FHLa2S2 in P-6m2, #187, fixed La2Se2HF cell by DFT-HSE06 → calculated E_gap 3.07 eV
BaBrHO in P63mc, #186, fixed SrHOBr cell by DFT-PBEsol (remark: doubtful: two programs disagree under PBEsol) → harmonic mean of the directional hole effective masses 2.627 m₀
C10H10Au2Cl2N2O2 in P-1 by r2SCAN+rVV10 → atomic volume 12.3 Å³ per atom; vs experiment: volume = 12.81 Å³/atom (150 K, diffraction)
Hg6S5Se in P31m by PET-OMat-S (machine-learned potential) (remark: without LO-TO splitting) → highest optical phonon frequency at Γ 258 cm-1
CrIn2Ir2NiTi2 in P-4m2, #115 by PBEsol+SOC → density of states within about 0.2 eV of the Fermi energy 0.586 states/eV per atom, largest single-site spin moment (m_max) 1.734 μ_B, maximum absolute m_orb over all atomic sites 0.034 μ_B
AlGeHSr in P3m1, #156, under biaxial strain of +2% in the (10-10) plane by DFT (LDA) (remark: without LO-TO splitting) → highest optical phonon frequency at Γ 1230 cm-1; vs experiment: unstrained AlGeHSr (P3m1): highest zone-centre phonon = 1220 cm⁻¹ (powder, FT-IR absorption in a KBr pellet)
CsN2Nb in Fd-3m, #227 by DFT-HSE06 → strong-absorption onset (α = 10 μm⁻¹) 2.845 eV, reflectivity R(λ = 589 nm) 20.22 %, refractive index n (λ = 589 nm) 2.634, refractive index n (λ = 193 nm) 2.030, extinction coefficient at 193 nm 0.552
BrClIn2O2 in Pmm2, #25 by DD-PBE0 → calculated E_gap 4.26 eV
As3In4N in Pmm2, #25, +1.5% (001) biaxial strain, out-of-plane dimension fixed by AM05 → density of states within about 0.2 eV of the Fermi energy 0.040 states/eV per atom
Nb4Zr in C2/m, #12 by vdW-DF2 → density of states within about 0.2 eV of the Fermi energy 1.720 states/eV per atom
Mn3FeNi2 in P4/mmm by DFT-PBEsol → atomic volume 11.4 Å³ per atom
MgPbS2 in P3m1, #156 by DFT-PBEsol → calculated lowest direct bandgap 1.548 eV
YScInN3 in Imm2 by DFT (LDA) (remark: doubtful: it includes the strain energy of another functional's geometry) → heat of formation -1.41 eV/atom
Al2As3Ga2N in P-4m2, #115, under biaxial strain of +1.5% in the (001) plane by DFT-PBEsol → calculated lowest direct bandgap 0.485 eV
Mo3Ti4 in I4/mmm, #139, fixed V4Mo3 cell by DFT-r2SCAN → mean distance to the closest neighbouring atom 2.612 Å, average distance from the Ti site to its 8 nearest neighbors 2.667 Å
Zn3S2Se in P63mc, at 6 GPa by evGW0@r2SCAN → calculated E_gap 3.51 eV
GeTaV in Imma, #74, [100] axis strained by -2.4%, remaining dimensions unchanged by DFT-PBEsol → density of states within about 0.2 eV of the Fermi energy 0.689 states/eV per atom, strain-induced change in total energy 8.561 meV/atom, uniaxial stress σ (positive in tension) -8.099 GPa
C24H20ClNO2Te2 in P-1, #2 by HSE06+D3(BJ) → atomic volume 11.1 Å³ per atom
H2KO6RbS2 in P1, #1, under uniaxial strain of -1.5% in the [001] direction by DFT-r2SCAN (remark: doubtful) → harmonic mean of the directional hole effective masses 4.441 m₀
Co3BSn in Pm-3m, +2.25% shear strain between [001] and [110] by DFT-r2SCAN → density of states within about 0.2 eV of the Fermi energy 0.682 states/eV per atom, strain-induced change in total energy 1.241 meV/atom, shear stress σs 1.570 GPa
LaPdCuZn in R3m by WC → density of states within about 0.2 eV of the Fermi energy 0.631 states/eV per atom, mean Fermi velocity ⟨vF⟩ 4.802 10⁵ m/s
AuLu2Mg3Rh2Y in Amm2, #38 by PET-OMat-S (machine-learned potential) → atomic volume 20.9 Å³ per atom
HfS3Se5Sn3 in P3m1, #156 by DFT-PBEsol → median optical excitation energy 4.098 eV
AsClTe in P3m1, #156 by DFT (LDA) → atomic volume 25.0 Å³ per atom
NiZnGe6N6 in Fm-3m by DFT-PBEsol → atomic volume 30.7 Å³ per atom
AgGd2Zn in P4/mmm, #123, under biaxial strain of -2% in the (001) plane by PBEsol+U → net magnetization 3.74 μB/atom
FeV11 in Immm, #71 by DFT-r2SCAN → crystallographic density Dx 6.617 g/cm^3, mean distance to the closest neighbouring atom 2.524 Å, cell parameter a 4.202 Å, b 5.921 Å, lattice parameter c 12.43 Å, average distance from the Fe site to its 8 nearest neighbors 2.523 Å
Au4In3Y2 in P-3m1, #164 by DFT-r2SCAN → density of states within about 0.2 eV of the Fermi energy 0.340 states/eV per atom
Nb2O9SiY2 in C2/m, #12, fixed La2Nb2SiO9 cell by DFT-HSE06 → calculated lowest direct bandgap 1.079 eV
HfFe2Al in Fm-3m, +2% uniaxial strain along [110], other dimensions held by DFT-PBEsol → density of states within about 0.2 eV of the Fermi energy 1.029 states/eV per atom, mean Fermi velocity ⟨vF⟩ 2.027 10⁵ m/s, DOS spin polarization near EF -74.25 %, largest single-site spin moment (m_max) 0.526 μ_B, uniaxial stress σ (positive in tension) 6.159 GPa
monoclinic benzene (C6H6) in P21/c, #14, under an applied pressure of 1.5 GPa by DD-r2SCANH → calculated E_gap 6.63 eV
PdS6Ta2 in C2/m, #12, under biaxial strain of -1.5% in the (001) plane by r2SCAN+D3(BJ) → cell parameter a 11.65 Å, b 3.228 Å, lattice parameter c 9.957 Å, crystallographic density Dx 6.460 g/cm^3, mean distance to the closest neighbouring atom 2.396 Å, minimum first-shell distance around Ta 2.468 Å; vs experiment: PdS6Ta2 (C2/m): a = 11.787, b = 3.272, c = 9.971 Å (diffraction, on the paper's own axes)